According to PBEsol+U, Ba3CaRhO6 (space group #167) (remark: without LO-TO splitting) has a highest Γ-point phonon frequency of 552 1/cm.
At the r2SCAN+rVV10 level, Sc2Se3 (space group R-3m) (remark: without LO-TO splitting) shows a highest Γ-point phonon frequency of 298 1/cm.
At the r²SCAN level, Ba3MgPt2O9 (space group #164) (remark: without LO-TO splitting) shows a highest Γ-point phonon frequency of 712 1/cm.
According to r2SCAN+U, BiNi2InO6 (space group R3) (remark: without LO-TO splitting) has a highest Γ-point phonon frequency of 607 1/cm.
At the r²SCAN level, SrCa3Sn4O12 (space group #6) (remark: without LO-TO splitting) shows a highest Γ-point phonon frequency of 731 1/cm.
According to r²SCAN, ZnIn2O4 (space group #62) (remark: without LO-TO splitting) has a highest Γ-point phonon frequency of 707 1/cm.
According to r²SCAN, BaNi2Si2 (space group #63) (remark: without LO-TO splitting) has a highest Γ-point phonon frequency of 411 1/cm.
According to r²SCAN, RbSmO2 (space group #166) (remark: without LO-TO splitting) has a highest Γ-point phonon frequency of 460 1/cm.
According to r²SCAN, BaSrLaBiO6 (space group #2) (remark: without LO-TO splitting) has a highest Γ-point phonon frequency of 633 1/cm.
According to r²SCAN, Ti2Ni2GaSb (space group #122) (remark: without LO-TO splitting) has a highest Γ-point phonon frequency of 297 1/cm.
At the r2SCAN+rVV10 level, FeSe2F2 (space group #65) (remark: has imaginary modes; without LO-TO splitting) shows a highest Γ-point phonon frequency of 555 1/cm.
At the r²SCAN level, Ag2CdSiS4 (space group #31) (remark: without LO-TO splitting) shows a highest Γ-point phonon frequency of 519 1/cm.
According to r²SCAN, CaCd2As2 (space group #164) (remark: without LO-TO splitting) has a highest Γ-point phonon frequency of 188 1/cm.
At the r²SCAN level, Sc3C4 (space group #128) (remark: without LO-TO splitting) shows a highest Γ-point phonon frequency of 1721 1/cm.
At the r²SCAN level, Pr3Si2S8Br (space group C2/c) (remark: without LO-TO splitting) shows a highest Γ-point phonon frequency of 570 1/cm.
At the r²SCAN level, Lu3Y13O24 (space group C2) (remark: without LO-TO splitting) shows a highest Γ-point phonon frequency of 597 1/cm.
At the r2SCAN+rVV10 level, Cs2H4TeO6 (space group #15) (remark: has imaginary modes; without LO-TO splitting) shows a highest Γ-point phonon frequency of 3225 1/cm.
In experiments on Li2O (antifluorite, Fm-3m), the highest zone-centre phonon is 520 cm⁻¹ (powder, Raman spectroscopy). At the r²SCAN level, Li2O (space group #136) (remark: without LO-TO splitting) shows a highest Γ-point phonon frequency of 713 1/cm.
According to r²SCAN, PbZrO3 (space group Pnma) (remark: has imaginary modes; without LO-TO splitting) has a highest Γ-point phonon frequency of 771 1/cm.
At the r²SCAN level, LiPdGaF6 (space group #163) (remark: without LO-TO splitting) shows a highest Γ-point phonon frequency of 579 1/cm.
At the r²SCAN level, RaAl4S7 (space group #31) (remark: without LO-TO splitting) shows a highest Γ-point phonon frequency of 555 1/cm.
According to r2SCAN+rVV10, rock salt LuBi (space group #225) (remark: without LO-TO splitting) has a highest Γ-point phonon frequency of 118 1/cm.
At the r²SCAN level, DyCo(CN)6 (space group P63/mmc) (remark: without LO-TO splitting) shows a highest Γ-point phonon frequency of 2265 1/cm.
According to r²SCAN, Ti2Nb2C3 (space group #12) (remark: without LO-TO splitting) has a highest Γ-point phonon frequency of 689 1/cm.
At the r2SCAN+U level, Ag2CoGaF7 weberite (remark: has imaginary modes; without LO-TO splitting) shows a highest Γ-point phonon frequency of 585 1/cm.
Measurements on Sb2Se3 (Pnma) find a highest zone-centre phonon of 213 cm⁻¹ (at 300 K, by Raman spectroscopy, on a single crystal). At the r2SCAN+rVV10 level, Sb2Se3 (space group #167) (remark: has imaginary modes; without LO-TO splitting) shows a highest Γ-point phonon frequency of 195 1/cm.
At the r²SCAN level, YAg2ScS4 (space group #10) (remark: has imaginary modes; without LO-TO splitting) shows a highest Γ-point phonon frequency of 300 1/cm.
According to r²SCAN, Fe7Co (space group #123) (remark: without LO-TO splitting) has a highest Γ-point phonon frequency of 311 1/cm.
In experiments on Li2O2 (P63/mmc), the highest zone-centre phonon is 790 cm⁻¹ (powder, Raman). At the r²SCAN level, Li2O2 (space group #12) (remark: without LO-TO splitting) shows a highest Γ-point phonon frequency of 879 1/cm.
At the r²SCAN level, Rb2PaF7 (space group #15) (remark: without LO-TO splitting) shows a highest Γ-point phonon frequency of 541 1/cm.
At the r²SCAN level, TbNiIn (space group #189) (remark: without LO-TO splitting) shows a highest Γ-point phonon frequency of 198 1/cm.
According to r2SCAN+rVV10, La3Au3Sb4 (space group #220) (remark: without LO-TO splitting) has a highest Γ-point phonon frequency of 153 1/cm.